{"formula": "tetragonal FeAgAs", "sg": "No. 129", "xc": "r2SCAN meta-GGA", "remark": "doubtful", "density of states within about 0.2 eV of the Fermi level [states/eV per atom]": 0.400}
{"formula": "rhombohedral In₂AlScO₆", "sg": "No. 146", "xc": "MACE-MPA-0 (machine-learned potential)", "shear modulus (Hill average) [GPa]": 77.34, "Young's modulus (Hill average) [GPa]": 201.4, "elastic constant C11 [GPa]": 300.1, "elastic constant C12 [GPa]": 145.1, "elastic constant C13 [GPa]": 102.0, "elastic constant C33 [GPa]": 247.0}
{"formula": "In2GaAlO6", "sg": "R3", "case": "Cd substituting for Ga, 1 in 4", "xc": "PBE+D3(BJ)", "net spin moment of the cell [μB]": 1, "largest spin moment on one atom [μB]": 0.117}
{"formula": "tetragonal NiMo(110)", "sg": "No. 123", "case": "11.1 Å thick film", "xc": "DFT (PBE)", "work function [eV]": 4.28}
{"formula": "orthorhombic NiPdGe₂(100)", "sg": "No. 31", "case": "3.5 Å thick film", "xc": "DFT (PBEsol)", "surface energy [J/m2]": 1.29}
{"formula": "monoclinic MoSnS₄", "sg": "No. 8", "case": "isolated sheet, 2 ML", "xc": "PBE+D3(BJ)", "work function [eV]": 5.90}
{"formula": "V2Mn", "sg": "P-3m1", "xc": "LDA (VWN)", "density of states within about 0.2 eV of the Fermi level [states/eV per atom]": 0.759, "mean Fermi velocity [10⁵ m/s]": 4.060}
{"formula": "cubic elemental iron(001)", "sg": "No. 225", "case": "3.4 Å thick film", "xc": "DFT-LDA", "remark": "doubtful", "work function [eV]": 5.18, "measured": "Fe (Im-3m): work function 4.67 eV ((001) face)"}
{"formula": "hexagonal WMoSe₄", "sg": "No. 187", "case": "S(Se) center (next to 3 W), 1/16 substitution", "xc": "PET-OMAD-S+D3(BJ) (machine-learned potential)", "substitution energy [eV]": -0.66}
{"formula": "cubic Ag2O", "sg": "Pn-3m", "case": "(111) surface, 5.4 Å film", "xc": "PBE+D3(BJ)", "remark": "doubtful: it includes the strain energy of another functional's geometry", "surface energy [J/m2]": 0.75}
{"formula": "Ti₂CSn MAX phase(11-20)", "sg": "No. 194", "case": "6.3 Å thick film", "xc": "r2SCAN meta-GGA", "remark": "doubtful: it includes the strain energy of another functional's geometry", "surface energy [J/m2]": 2.15}
{"formula": "rutile-type ZrO2", "sg": "P42/mnm", "case": "(100) surface, 12.3 Å film", "xc": "DFT (PBE)", "ionization energy [eV]": 7.51}
{"formula": "rhombohedral In₂TeSe", "sg": "No. 160", "xc": "PBE+D3(BJ)", "lowest optical phonon at the zone centre (negative if imaginary) [cm⁻¹]": 35.70}
{"formula": "monoclinic VHfS₄", "sg": "No. 12", "case": "isolated sheet, 2 ML", "xc": "PBE+D3(BJ)", "work function [eV]": 5.84}
{"formula": "TiNbSiGe", "sg": "Cm", "case": "neutral H interstitial, 32-atom cell", "xc": "r2SCAN meta-GGA", "largest shift of a host atom [Å]": 0.260}
{"formula": "rhombohedral In₂Sc₂YN₅", "sg": "No. 160", "case": "neutral Va(N) center (next to 3 In and 3 Sc), 30-atom host supercell, chemical potentials taken from the elemental phases", "xc": "DFT (PBEsol)", "remark": "doubtful: it includes the strain energy of another functional's geometry", "formation energy [eV]": 2.04}